KBaAs in F-43m | r²SCAN | cell volume per atom: 39.6 Å³ per atom
BaGa5Si3 in Pbcm | r²SCAN | cell volume per atom: 21.3 Å³ per atom
UCo5 in R-3m | r²SCAN | cell volume per atom: 13.1 Å³ per atom; vs measured: volume = 13.32 Å³/atom (diffraction)
La2SbO5 in P-1 | r2SCAN+rVV10 | cell volume per atom: 15.6 Å³ per atom
Li3Cd8VS12 in P-4 | r²SCAN | cell volume per atom: 23.8 Å³ per atom
CO2 (carbon dioxide) in P2_1 | optB86b-vdW | cell volume per atom: 11.1 Å³ per atom; vs measured: CO2 (Pa-3): volume = 14.82 Å³/atom (150 K, diffraction)
MgMnTa2Se6 in P-1 | r2SCAN+rVV10 | cell volume per atom: 21.9 Å³ per atom
SrCaCrTiO6 in P4_2/n | r2SCAN+U | cell volume per atom: 11.2 Å³ per atom
MgFeAlS4 in P3m1 | r2SCAN+rVV10 | cell volume per atom: 20.4 Å³ per atom
Fe6GaAl5 in Cmmm | r²SCAN | cell volume per atom: 12.8 Å³ per atom
Hf4S5 in Cm | r2SCAN+rVV10 | cell volume per atom: 18.4 Å³ per atom
CoPd7S2 in P1 | r²SCAN | cell volume per atom: 14.6 Å³ per atom